trigonal TlBa6Ru4NbO18 (P-3m1) by hybrid DFT (HSE06) => calculated band gap 0.71 eV
zinc-blende AlSb by hybrid DFT (HSE06) => calculated band gap 1.78 eV; vs expt.: band gap 1.6 eV (sphalerite, 298 K)
tetragonal CaAl2S4 (I422) by hybrid DFT (HSE06) => calculated band gap 4.62 eV; vs expt.: CaAl2S4 (Fddd): band gap 4.63 eV (single crystal, 300 K, optical energy gap)
hexagonal Sr5AgAs3 (P63/mcm) by hybrid DFT (HSE06) => calculated band gap 0.47 eV
triclinic PdSb32O47 (P1) by r²SCANh => calculated band gap 2.42 eV
rhombohedral BiSb2As (R3m) by r²SCAN+D4 => calculated band gap 0.00 eV
orthorhombic MgV10Cu7 (Amm2) by DFT (r2SCAN) => calculated band gap 0.00 eV
NaB4N4H (P21/c) by hybrid DFT (HSE06) => calculated band gap 4.48 eV